First-principles data

C₁₄H₂₄Si₂ [C2/m], under 2 GPa by non-SCC DFTB+LJ (tight binding) -> calculated E_gap 5.5 eV
Fe₂K₆O₅ [Cm], +1.6% [001] uniaxial strain, lateral dimensions fixed by HSE06 hybrid DFT -> calculated E_gap 2.6 eV
Ti2Si2MoC5 [P3m1], P3m1 order with 25% unlike pairs by BLYP -> calculated E_gap 0.0 eV
C8H2Cl4O4 [C2/m], at 6 GPa by DD-r²SCANH -> calculated E_gap 5.4 eV
OSiSr₃ [Imma], biaxially strained by -0.5% in the (100) plane by r²SCANh -> calculated E_gap 0.7 eV; vs observed: unstrained OSiSr3 (Pnma): band gap = 0.84 eV (powder, diffuse reflectance)
Au₂CrPt₉ [P4/mmm] by HSE06 hybrid DFT -> calculated E_gap 0.0 eV
LiNbO3-type ZnSnO3 [R3c], +0.75% biaxial strain in the (11-20) plane by r2SCAN meta-GGA -> calculated E_gap 1.9 eV; vs observed: unstrained ZnSnO3 (R3c): band gap = 3.4 eV
AlIn3Ga4P6Sb2 [Pm] by DFT-LDA -> calculated E_gap 0.0 eV
Al₃Co₂ [I4/mmm] by WC -> calculated E_gap 0.0 eV
CdGaMgTi [Pmmm], ε_biax = -1.5% in the (010) plane, all other strains zero by LAK -> calculated E_gap 0.0 eV
BiS₂ [C2/m], +1.6% [001] uniaxial strain, lateral dimensions fixed by HSE06+D3(BJ) -> calculated E_gap 1.8 eV; vs observed: BiS2 (monoclinic high-pressure phase, C2/m): band gap = 1.1 eV (powder, UV-Vis-NIR spectroscopy)
C8H6CrSe4 [P-1] by TASK -> calculated E_gap 2.2 eV